SnC (P63mc) by PBEsol → average volume per atom 15.9 A^3/atom
CoFePd (I4mm, #107), using the MnFeCo cell parameters by PBE (remark: doubtful) → N(E) within ~0.2 eV of E_F 1.113 states/eV per atom, spin polarization around the Fermi energy -28.50 %
Bi4GeTe7 (P-3m1, #164), biaxially strained by -3% in the (0001) plane by HSE03 → computed smallest direct gap 0.859 eV [experiment: unstrained Bi4GeTe7 (layered, alternating Bi2Te3 quintuple and GeBi2Te4 septuple layers, PbBi4Te7 type, P-3m1): band gap = 0.17 eV (single crystal, 23 K, ARPES)]
BiGa3GeTe7 (P3m1, #156) by LDA → average volume per atom 26.8 A^3/atom
Hf3Zr3N4O6 (Cm) by TPSS (remark: doubtful: it includes the strain energy of another functional's geometry) → E_form -2.74 eV/atom
AlN3W2 (Immm, #71), at 8 GPa by PBEsol → N(E) within ~0.2 eV of E_F 0.251 states/eV per atom
cubic ZrO2 (Fm-3m) by LDA → computed smallest direct gap 3.834 eV [experiment: ZrO2 (monoclinic, P21/c): smallest direct gap = 5.3 eV (electron energy loss spectroscopy)]
InGa3Sb4 (P-4m2) by PET-MAD-S 1.6 (machine-learned potential) → average volume per atom 30.4 A^3/atom
LiAgGa2O4 (P3m1), +1.2% uniaxial strain along [0001] by PBEsol → mean lateral strain ε_lat -0.301 %
GeO6Si2 (C2, #5), -1.5% uniaxial strain parallel to [001] by rigid-ion Morse (force field) → energy difference ΔE with respect to the unstrained lattice 0.746 meV per atom, uniaxial tensile stress (negative in compression) -1.135 GPa
Mn3PtTe4 (C2/m, #12), spin-polarized, FM by PBE → N(E) within ~0.4 eV of E_F 0.750 states/eV per atom, spin polarization around the Fermi energy -24.74 %, largest local spin magnetic moment μ_spin 3.411 Bohr magnetons
WMoTe4 (Pm) by LDA → N(E) within ~0.4 eV of E_F 0.338 states/eV per atom
cubic PbTiO3 (Pm-3m) by r2SCAN → hole effective mass (harmonic mean over directions) 0.449 m0
Al5Ni2 (I4/mmm, #139), uniaxial ε_[110] = +2.4%, ε_⊥ = 0 by PBEsol (remark: doubtful) → energy difference ΔE with respect to the unstrained lattice 4.219 meV per atom
I6MoV (P-31m, #162) by HSE06 → magnetic moment per atom 0.62 μ_B/atom
CoCu (P-6m2, #187) by PBEsol → length of lattice vector a 2.460 Å, unit cell dimension c 4.170 Å, crystallographic density D_x 9.310 g/cm3, average distance from each atom to its closest neighbor 2.460 Å, shortest Cu–neighbor distance in the first coordination shell 2.460 Å, longest Cu bond length in the first coordination shell 2.523 Å